Pb2SSe (P3m1), on the lattice of Hg2SSe; DFT-r2SCAN (remark: doubtful: the gap is so narrow that the bands may be crossed or inverted); calculated band gap 0.1 eV [experiment: unstrained PbS0.5Se0.5 (alloy, Fm-3m): band gap = 0.33 eV (300 K)]
NbZr3SnO10 (R3m); DFT-r2SCAN; calculated band gap 0.0 eV
C12H8AgN5O3 (C2), 6 GPa; rVV10; calculated band gap 1.3 eV
FeIr2Zn (R-3m), spins tetrahedral; DFT-PBEsol; calculated band gap 0.0 eV
Sr2ZnSb2 (Cmc21); DFT (LDA); calculated band gap 0.4 eV
MgAl (C2/m), lattice parameters set to MgGa values; DFT-HSE06; calculated band gap 0.0 eV [experiment: unstrained MgAl (phase not stated): band gap = 0 eV (metallic, no gap)]
MoRh (P4/mmm), ε_biax = -1.6% in the (001) plane; DFT-HSE06; calculated band gap 0.0 eV [experiment: unstrained MoRh (phase not stated): band gap = 0 eV (a metal, no gap)]
MoWSi4 (P4/nmm), +2% biaxial strain in the (001) plane, other dimensions held; DFT-HSE06; calculated band gap 0.0 eV
Ba2AgAuIn (Pmmm); DFT (LDA); calculated band gap 0.0 eV
Cr2Co3Cu (P4/mmm); PBEsol+DMFT; calculated band gap 0.0 eV
Hf2Ta7C6 (P1); DFT-r2SCAN; calculated band gap 0.0 eV
MgHg5Te6 (P3m1), +1% uniaxial strain along [11-20]; M06-SX; calculated band gap 0.4 eV
Sc3RuIr2Al3 (P-62m), uniaxial strain ε = -3.6% along [0001]; BLYP; calculated band gap 0.0 eV
O2IF (Cc); rev-vdW-DF2 (remark: doubtful: two programs disagree under rev-vdW-DF2); calculated band gap 2.8 eV
TlSrF3 (Pm-3m); WC; calculated band gap 4.3 eV
Ba2UP2O10 (C2/m); DD-PBE0; calculated band gap 6.3 eV
Mn7Ge (Fm-3m); DFT-HSE06; calculated band gap 0.0 eV
YCoF5 (C2/c); DFT-HSE06; calculated band gap 5.1 eV
GaBP2 (R3m); r2SCAN0; calculated band gap 2.0 eV
Cs2LiVI6 (P-3m1), uniaxial strain ε = +1% along [0001]; DFT-r2SCAN; calculated band gap 0.0 eV
Fe4IrCuGe2 (P-4m2); HISS; calculated band gap 0.0 eV
NiMn2NbO6 (P1); DFT-r2SCAN; calculated band gap 0.9 eV
RuNb3C2N2 (P3m1); DFT-PBEsol; calculated band gap 0.0 eV
Nb2SbO7F (Cmmm); DFT-HSE06; calculated band gap 3.2 eV